First-principles data

crystal; symmetry; case; theory; remark; result; lab value
monoclinic MoAlB; No. 15; substitutional Pb impurity at the Al site (Pb_Al), 1 in 10; vdW-DF-C09; -; DOS within ~0.4 eV of EF 0.258 states/eV per atom; -
NbSi3C4; P3m1; -; DFT (LDA); -; DOS within ~0.4 eV of EF 0.257 states/eV per atom; -
tetragonal Ni₆TlAlN₂; No. 123; neutral Ni vacancy (V_Ni) (14-fold site), 40-atom cell; DFT-PBEsol; -; DOS within ~0.4 eV of EF 0.572 states/eV per atom; -
hexagonal Ti₆BSi₂; No. 189; -; DFT-PBE; -; DOS within ~0.4 eV of EF 0.723 states/eV per atom; -
tetragonal WSi2; I4/mmm; neutral W vacancy, under -2.4% of biaxial strain in the (001) plane, 27-atom cell; revPBE; -; DOS within ~0.4 eV of EF 0.171 states/eV per atom; -
hexagonal Ge₃C; No. 187; neutral Ge vacancy (V_Ge) (site 3 of 3), 32-atom cell; DFT-r2SCAN; -; DOS within ~0.4 eV of EF 0.202 states/eV per atom; -
hexagonal Zr₃Cu₄Si₂; No. 189; -; WC; -; DOS within ~0.4 eV of EF 0.396 states/eV per atom; -
hexagonal NbSSe; No. 187; substitutional Bi impurity at the Nb site (Bi_Nb) (next to 6 S), 1 in 8; PBE+D3(BJ); -; DOS within ~0.4 eV of EF 0.564 states/eV per atom; -
TaNbCN; Pmm2; neutral O interstitial, 32-atom cell; DFT-r2SCAN; -; DOS within ~0.4 eV of EF 0.426 states/eV per atom; -
cubic MnCoFe₄O₈; No. 216; -; DFT-PBE; -; "DOS within ~0.4 eV of EF 0.716 states/eV per atom; spin polarization near the Fermi level -86.66 %; max. atomic spin moment ms 4.093 Bohr magnetons"; -
Cu3Au-type PtNi₃; -; -; TPSS; -; "DOS within ~0.4 eV of EF 1.380 states/eV per atom; spin polarization near the Fermi level -54.35 %; max. atomic spin moment ms 0.701 Bohr magnetons"; -
Co4HfZrSi4; Cmmm; -; DFT-r2SCAN; -; DOS within ~0.4 eV of EF 0.473 states/eV per atom; -
orthorhombic HfPtSi₂; No. 31; neutral Pt vacancy (V_Pt), 32-atom cell; DFT-PBEsol; -; DOS within ~0.4 eV of EF 0.352 states/eV per atom; -
SrSi2; P-3m1; -; DFT-r2SCAN; -; DOS within ~0.4 eV of EF 0.208 states/eV per atom; -
orthorhombic WHfO₄; No. 47; -; DFT-r2SCAN; -; DOS within ~0.4 eV of EF 0.472 states/eV per atom; -
HfZrCu2Si4; P4mm; -; DFT-PBE; -; DOS within ~0.4 eV of EF 0.344 states/eV per atom; -
tetragonal Co₂ZrSi₂; No. 139; substitutional Mo impurity at the Zr site (Mo_Zr), 1 in 5; BLYP; -; DOS within ~0.4 eV of EF 0.587 states/eV per atom; -
orthorhombic PdNiGaAs; No. 31; -; r2SCAN+SOC; -; DOS within ~0.4 eV of EF 0.334 states/eV per atom; -
beta-cobalt; -; -; DFT-PBE; -; "DOS within ~0.4 eV of EF 1.145 states/eV per atom; spin polarization near the Fermi level -59.54 %; max. atomic spin moment ms 1.629 Bohr magnetons"; Co (cubic close-packed (fcc), nanocrystalline, Fm-3m): ordered moment 1.8 μB (film, 21.6 nm, for Co, 300 K, SQUID magnetometry)
Fe2Ni; I4/mmm; under -2% of biaxial strain in the (001) plane; PW91; -; "DOS within ~0.4 eV of EF 0.899 states/eV per atom; spin polarization near the Fermi level -10.08 %; max. atomic spin moment ms 2.420 Bohr magnetons"; -
CSi7; R3m; Al substituting for C, 1 in 4; DFT-PBEsol; -; DOS within ~0.4 eV of EF 0.181 states/eV per atom; -
NbMoSe4; P-6m2; neutral Mo-on-Nb antisite, 24-atom cell; r2SCAN+D3(BJ); -; DOS within ~0.4 eV of EF 0.332 states/eV per atom; -
cubic Ti₂MnCo; No. 225; -; r2SCAN+rVV10; -; DOS within ~0.4 eV of EF 0.398 states/eV per atom; -
rhombohedral Au₂In₃Sn; No. 160; substitutional Bi impurity at the Sn site (Bi_Sn), 1 in 4; r2SCAN+SOC; -; DOS within ~0.4 eV of EF 0.342 states/eV per atom; -
Ag2Zn; I4/mmm; -; DFT-PBE; -; DOS within ~0.4 eV of EF 0.273 states/eV per atom; -
orthorhombic Hf₂Zr₂NbC₃N₂; No. 44; -; rSCAN; -; DOS within ~0.4 eV of EF 0.266 states/eV per atom; -
B20 NiSi; P213; -; SCAN; -; DOS within ~0.4 eV of EF 0.334 states/eV per atom; -
Ti₂AlN MAX phase; -; neutral O interstitial (Oᵢ), 32-atom cell; DFT (LDA); -; DOS within ~0.4 eV of EF 0.417 states/eV per atom; -
hexagonal Mn₃Co₃AsSbP; No. 174; -; DFT-PBE; -; "DOS within ~0.4 eV of EF 0.688 states/eV per atom; spin polarization near the Fermi level -38.28 %; max. atomic spin moment ms 2.916 Bohr magnetons; formation energy referenced to the P6̄2m phases of Mn₃Co₃AsP₂ and Mn₃Co₃AsSb₂ -12.57 meV per atom"; -
CdI2-type palladium ditelluride; -; substitutional Mo impurity at the Pd site (Mo_Pd), under -1% of biaxial strain in the (0001) plane, 11.1% Mo; RPBE; -; DOS within ~0.4 eV of EF 0.504 states/eV per atom; -
tetragonal MgZnHf₄N₆I₂; No. 139; -; PW91; doubtful; DOS within ~0.4 eV of EF 0.210 states/eV per atom; -
tetragonal Hf₄N₃; No. 139; neutral N vacancy (V_N) (site 1 of 2), 35-atom cell; vdW-DF-cx; -; DOS within ~0.4 eV of EF 0.443 states/eV per atom; -